Simulation summary

Task: estimate the LAK result for VMnGa (I4mm) (-1.5% uniaxial strain along [001]).
Answer: electronic DOS in a window of about ±0.2 eV centered on the Fermi energy 0.934 states/eV per atom, ⟨vF⟩ 2.518 10⁵ m/s, E_strained − E_unstrained 1.587 meV atom⁻¹ and uniaxial normal stress (compression negative) -1.881 GPa

Q: What does PET-MAD-S 1.6 (machine-learned potential) give for La2InAl (P4/mmm, No. 123) (remark: doubtful: it relaxed to a cell whose proportions differ from the given one's by over 8%)?
A: The cell volume per atom is 28.9 A^3/atom.

Task: estimate the r2SCAN result for InGaAl4N6 (P3m1, No. 156).
Answer: electron effective mass 0.32 m0

Measurements on GeTe (Fm-3m) find a volume of 27.27 Å³/atom (diffraction).
Task: estimate the LDA result for rock-salt GeTe.
Answer: cell volume per atom 25.3 A^3/atom